Simulation summary

HSE06 hybrid DFT gives hexagonal MgZrSe2 (P63/mmc) a V/N of 20.0 Å3/atom. HSE06 hybrid DFT predicts that hexagonal LaYNi4Ga2 (P-6m2) has a V/N of 17.2 Å3/atom. DFT-LDA gives rhombohedral TiSe2 (R-3m) a V/N of 20.7 Å3/atom. Experiment gives TiSe2 (P-3m1) a volume of 21.80 Å³/atom (diffraction). optB86b-vdW gives LiCu3 (Pm-3m) a V/N of 11.8 Å3/atom.